DFT results

Crystal  Symmetry  Case  Theory  Remark  Highest-frequency Γ mode without LO–TO splitting [cm^-1]  expt.
GeO2  C2221  -  PET-OMAD-S (machine-learned potential)  without LO-TO splitting  1029  GeO2 (rutile, P42/mnm): highest zone-centre phonon = 870 cm⁻¹ (single crystal, nonpolarized backscattering Raman)
tiemannite (HgSe)  -  +2.4% biaxial strain in the (111) plane  PBEsol  without LO-TO splitting  123  unstrained HgSe (F-43m): highest zone-centre phonon = 133 cm⁻¹ (90 K, Raman scattering)
In2GaAlN4  I-4, no. 82  +1.5% biaxial strain in the (001) plane  PBEsol  without LO-TO splitting  658  -
W3Sb7  Im-3m  -  SevenNet-0 (machine-learned potential)  without LO-TO splitting  170  -
PbTiO2S  P4/mmm  -  LDA  without LO-TO splitting  397  -
zinc-blende AlAs  F-43m  -0.5% biaxial strain in the (001) plane  PBE  without LO-TO splitting  349  unstrained AlAs (zinc blende, F-43m): highest zone-centre phonon = 363 cm⁻¹ (Raman)
OsRuAl4  C2/m, no. 12  +2.4% shear strain between [010] and [100]  PBEsol  without LO-TO splitting  460  -
CdZnTe2  P3m1, no. 156  -  PET-OMAD-S+D3(BJ) (machine-learned potential)  without LO-TO splitting  190  -
YInTeSe  R3m, no. 160  -  SevenNet-l3i5 (machine-learned potential)  without LO-TO splitting  147  -
TlInAsCl  Fmmm  -  PET-OMat-S (machine-learned potential)  without LO-TO splitting  213  -
Al6PAs2Sb3  P3m1, no. 156  -  PBEsol  without LO-TO splitting  420  -
MgAlCH  P4/mmm, no. 123  -  PBE+D3  without LO-TO splitting  887  -